compound, space group, case, expt., method, remark, highest phonon wavenumber at q = 0 (without LO–TO splitting) [1/cm]
trigonal HgAsP, "P3m1, no. 156", -, -, PET-OMAD-S (machine-learned potential), without LO-TO splitting, 377
tetragonal CsAgHgSe₂, "I4̄m2, no. 119", -, -, PET-OMat-S+D3(BJ) (machine-learned potential), without LO-TO splitting, 151
YAu3B2, P6/mmm, -, -, PET-OMat-S (machine-learned potential), without LO-TO splitting, 446
trigonal Cs₂SrMnBr₆, "P3̄m1, no. 164", -, -, r2SCAN, without LO-TO splitting, 200
LiAlO2, I-42d, on the lattice of LiGaO2, -, r2SCAN+D3(BJ), without LO-TO splitting, 749
hexagonal CaPt₆B₂, "P6/mmm, no. 191", -, -, SevenNet-0 (machine-learned potential), without LO-TO splitting, 565
tetragonal MgSO₄ (magnesium sulfate), "I4₁/amd, no. 141", -, "MgSO4 (Pnma): highest zone-centre phonon = 1256 cm⁻¹ (powder, Raman spectroscopy)", PBEsol, without LO-TO splitting, 1130
galena (lead(II) sulfide), -, -, "highest zone-centre phonon = 65.04 cm⁻¹ (300 K, zone-centre TO phonon)", r2SCAN, without LO-TO splitting, 41
rhombohedral CoIr₃Sb₄Te₄, "R3, no. 146", -, -, SevenNet-0 (machine-learned potential), without LO-TO splitting, 162
orthorhombic Ti₅Ir, "Cmmm, no. 65", -, -, PBEsol, without LO-TO splitting, 277
hexagonal AgCl (silver chloride), "P6₃mc, no. 186", -, "AgCl (Fm-3m): highest zone-centre phonon = 105 cm⁻¹ (290 K, far-infrared reflection)", vdW-DF3-opt1, without LO-TO splitting, 206
rhombohedral ordered Mg₀.₂Cd₀.₄Zn₀.₄O, "R3m, no. 160", "biaxial ε∥ = +1%, (101̄0) plane", -, SevenNet-0+D3(BJ) (machine-learned potential), without LO-TO splitting, 566
Rb2CdF6, Fm-3m, -, -, PBEsol, without LO-TO splitting, 464
rhombohedral Pb₄SnSTe₄, "R3̄m, no. 166", "biaxial ε∥ = +2%, (101̄0) plane", -, PET-OMAD-S (machine-learned potential), without LO-TO splitting, 180
trigonal Mg₅ZnTe₆, "P3̄1m, no. 162", +1% strain applied along the [0001] axis, -, SG4, without LO-TO splitting, 288
L21 TiCu₂Al, -, -3% strain applied along the [110] axis, -, HSE06, without LO-TO splitting, 316